Compound, Space group, System, Functional, Remark, Result, expt.
α-quartz SiO2, P3121, "(0001) surface, 9.1 Å film", HSE06@PBE, -, computed Eg^dir 5.702 eV, "bulk SiO2 (P42/mnm): optical gap = 8.75 eV (single crystal, 290 K, optical absorption threshold)"
CHfNNb, P3m1, "neutral Nb vacancy defect (VNb), 36-atom cell", DFT-PBE, -, density of states within about 0.4 eV of the Fermi energy 0.236 states/eV per atom, -
Mg3Cd, P63/mmc, "(0001) surface, 7.7 Å film", RPBE, -, work function φ 3.2 eV, -
CrFeV2, P4/mmm, -, SevenNet-l3i5 (machine-learned potential), -, minimum optical phonon frequency ω_min at the Γ point (imaginary modes negative) -43.74 cm^-1, -
Cs2ZrI6, Fm-3m, "(111) surface, 13.3 Å film", SCAN, -, electron affinity (EA) 3.7 eV, -
MgCdTe2, P3m1, "(11-20) surface, 4.6 Å film", DFT (LDA), -, electron affinity (EA) 3.5 eV, -
As3O14SbSi2, P3, -, PBE+D2, doubtful: it includes the strain energy of another functional's geometry, E_form -1.5 eV per atom, -
Ba2HfO6Zr, P4/mmm, "P incorporated on the O sublattice (PO) (next to 2 Zr), 1 in 18", DFT-PBE, -, computed max. energy gap near EF 1.738 eV; computed electronic gap between occupied and empty levels 0.192 eV, -
LaPdPt4, Cmmm, -, DFT-PBEsol, -, density of states within about 0.4 eV of the Fermi energy 0.683 states/eV per atom; excess enthalpy over a mechanical mixture of P6/mmm LaPd5 and P6/mmm LaPt5 4.339 meV/atom, -
NbW2V3C3, R3, -, vdW-DF-cx, -, density of states within about 0.4 eV of the Fermi energy 0.481 states/eV per atom; excess enthalpy over a mechanical mixture of P3m1 NbVC and P3m1 WVC -10.58 meV/atom, -
CaIrO3, Cmcm, -, DFT-PBEsol, -, length of lattice vector a 3.173 Å; cell length b 9.676 Å; unit-cell parameter c 7.247 Å, "a = 3.147, b = 9.869, c = 7.302 Å (298 K, diffraction, on the paper's own axes)"
K, Im-3m, -, DFT (r2SCAN), -, cell volume per atom 76 A^3/atom, volume = 75.62 Å³/atom (diffraction)
NbO6SbTi, P-1, "N incorporated on the O sublattice (NO) (site 4 of 6), 8.33% N", DFT-PBEsol, -, cell spin magnetic moment 1 μ_B; largest on-site spin moment 0.496 μ_B, -
MoSeTaTe3, -, freestanding sheet, PBEsol+SOC, doubtful, work function φ 5.1 eV, -
tetragonal Si2W, -, "neutral Si vacancy defect (VSi), under -3.6% of biaxial strain in the (001) plane, 27-atom cell", DFT-PBEsol, -, density of states within about 0.4 eV of the Fermi energy 0.302 states/eV per atom, -
AlGaInN3, Cm, "(010) surface, 4.9 Å film", HSE06@PBE, -, computed band gap 1.9 eV, -
As2BiSbSe3Te3, -, freestanding sheet, revPBE, -, electron band mass 0.11 m_0, -
CoNiSi2, Pmn21, "(010) surface, 15.6 Å film", DFT (r2SCAN), -, density of states within about 0.2 eV of the Fermi energy 0.529 states/eV per atom, -
Al2As3Ga, Imm2, "(100) surface, 8.0 Å film", DFT-PBE, -, electron affinity (EA) 4.2 eV, -
Ni, -, "substitutional Zn dopant (ZnNi), 1 in 27", DFT-PBEsol, -, length of lattice vector a 3.470 Å; average bond length at the dopant site (12 nearest neighbors) 2.467 Å; ΔV/V (per-atom volumes) 0.704 %, -
B2Ga2InP5, I-4m2, -, DFT-PBEsol, -, electron band mass 0.32 m_0, -
ordered MgS0.875Se0.125, P3m1, "neutral Mg vacancy defect (VMg) (site 7 of 8), 48-atom cell", DFT-PBE, -, computed max. energy gap near EF 2.774 eV; computed electronic gap between occupied and empty levels 0.000 eV, -
ordered GaTe0.5Se0.5, Cm, -, PBE+D3(BJ), -, length of lattice vector a 16.70 Å; cell length b 3.956 Å; unit-cell parameter c 10.10 Å, -
As2CdSn, R-3m, "Al incorporated on the Cd sublattice (AlCd), 1 in 7", DFT (r2SCAN), -, density of states within about 0.4 eV of the Fermi energy 0.451 states/eV per atom, -
GeSi11, P3m1, "neutral H in an interstitial position (H_i), 48-atom cell, Si-rich", DFT-PBEsol, doubtful: it includes the strain energy of another functional's geometry, E_form 1.2 eV, -
Mn2NbO7V, Cm, -, DFT-PBEsol, -, E_form -2.1 eV per atom, -
CuTi, -, "(001) thin film, about 12 Å thick, with Ni for the outermost Ti", DFT-PBEsol, doubtful, density of states within about 0.2 eV of the Fermi energy 0.795 states/eV per atom, -
Cd3SSe2, Imm2, "(100) surface, 8.6 Å film", HSE06@PBE, -, computed Eg^dir 2.263 eV, -
Cu3Sn, Pmmn, "(100) surface, 4.3 Å film", DFT (r2SCAN), doubtful: it includes the strain energy of another functional's geometry, surface energy 1.1 J m⁻², -
FeCoSi4, C2/m, "(001) surface, 19.3 Å film", DFT-PBEsol, doubtful, density of states within about 0.2 eV of the Fermi energy 0.565 states/eV per atom, -
rutile O2Ti, P42/mnm, "(001) surface, 5.9 Å film", Buckingham (force field), -, surface energy 2.3 J m⁻², "O2Ti (rutile, P42/mnm): mean surface energy = 2.2 J/m² (calorimetry)"
I6PbSn, R3, "freestanding sheet, 1 layer", DFT (r2SCAN), -, computed Eg^dir 1.235 eV, -